Computed values

AgErS<sub>2</sub> (#109) by the Hubbard-I limit (on PBEsol, with multiplets scaled to measurement) -> f-ion valence in the Hubbard-I approximation 3, Hubbard-I charge-transfer energy Δ<sub>CT</sub> (filled bands → f shell) 3.7 eV